GW (G0W0 from PBE) gives ordered W0.5Mo0.5S2 (space group P-6m2) a calculated energy band gap of 1.43 eV. In the lab, W0.5Mo0.5S2 (alloy, P63/mmc) shows a band gap of 1.4 eV (photoluminescence at ambient conditions). GW (G0W0 from PBE) gives LaYBr3Cl3 (space group P-6) (1 + 1 superlattice) (remark: doubtful) a calculated energy band gap of 6.90 eV. DFT (LDA) gives a 2D sheet of SnSb2Te4 (bilayer, parallel stacking, Te above subsurface Te) a calculated energy band gap of 0.35 eV. GLLB-SC gives ordered Sn0.5Ge0.5S0.25Se0.75 (space group Pm) (superlattice, 2/2 stacking) a calculated energy band gap of 0.96 eV. HSE06+D3(BJ)-ATM gives a 2D sheet of HfSe2 (bilayer, 180° twist, Se above subsurface Se) a calculated energy band gap of 1.09 eV. PBE0@PBE predicts that Zn3S2Se (space group R3) has a calculated energy band gap of 3.68 eV. hybrid DFT (HSE06) predicts that a 2D sheet of BiSbSeTe2 (parallel bilayer, Te-on-Se stacking) has a calculated energy band gap of 0.68 eV. DFT (PBEsol) gives HfGeSi2O8 (space group Pmm2) (2 + 2 superlattice) a calculated energy band gap of 2.78 eV.